First-principles data

Compound	Space group	Case	Theory	Remark	Result	measured
CuFeNi2	No. 160	-	DFT (PBEsol)	-	energy of formation 0.04 eV/atom	-
thiogallate-type cadmium aluminum sulfide	-	-	DFT (PBE)	without LO-TO splitting	top optical phonon 431 cm-1	highest zone-centre phonon 449 cm⁻¹ (single crystal, Raman scattering)
3R-tungsten(IV) sulfide	No. 160	-	HSEsol	-	calculated smallest direct gap 2.210 eV	smallest direct gap 2.06 eV (3R, 77 K, A exciton transition energy, exciton binding not added)
TiV2NbO8	Cmm2	-3% uniaxial strain along [001], other dimensions held	AM05	-	net moment 0.24 μB/atom	-